DFT results

Calculations on AlCuNi6 (P4/mmm) with DFT (PBEsol) yield an a of 3.502 Å, a lattice parameter c of 7.013 Å, a mass per unit volume of 8.548 g cm⁻³, an average nearest-neighbor distance ⟨dNN⟩ of 2.470 Å, a distance from copper to the closest atom in its first coordination shell of 2.468 Å and a maximum first-shell bond length around copper of 2.476 Å.
With DFT-LDA, we obtain for Al8Cu3Ru (C222) (under biaxial strain of +2% in the (010) plane) a N(E) within ~0.4 eV of EF of 0.407 states/eV per atom and an average in-plane stress (σxx + σyy)/2 (tensile > 0) of 2.865 GPa.
With DFT (PBEsol), we obtain for GeSSe (Cc) a mass per unit volume of 4.045 g cm⁻³ and an average nearest-neighbor distance ⟨dNN⟩ of 2.285 Å. Experiment gives GeSSe (β) a density of 3.6 g/cm³ (after shock compression).
Calculations on GeSe (Pnma) with DFT (PBEsol) yield a mass per unit volume of 5.809 g cm⁻³, an average nearest-neighbor distance ⟨dNN⟩ of 2.598 Å, an a of 7.722 Å, a b lattice parameter of 3.850 Å, a lattice parameter c of 5.831 Å and an average distance from the Ge site to its 8 nearest neighbors of 2.979 Å. In the lab, it shows a density of 5.6 g/cm³ and a = 10.79, b = 3.82, c = 4.38 Å (diffraction, on the paper's own axes).
With RPBE, we obtain for Mn3CuLi2O8 (R-3m) (remark: doubtful) a N(E) within ~0.4 eV of EF of 0.267 states/eV per atom and a spin polarization P close to the Fermi level of 29.97 %.
With PET-OMAD-S (machine-learned potential), we obtain for NiBiO3 (R3c) (under biaxial strain of +1% in the (0001) plane) an energy difference ΔE with respect to the unstrained lattice of 1.979 meV/atom and an average in-plane stress (σxx + σyy)/2 (tensile > 0) of 2.872 GPa.
With r2SCAN+rVV10, we obtain for a two-dimensional (2D) nanosheet of MnC2N2S2 a vacuum work function of 4.47 eV.
With DFT (PBEsol), we obtain for wurtzite AlP (P63mc) (remark: without LO-TO splitting) a highest Γ-point phonon frequency of 433 1/cm.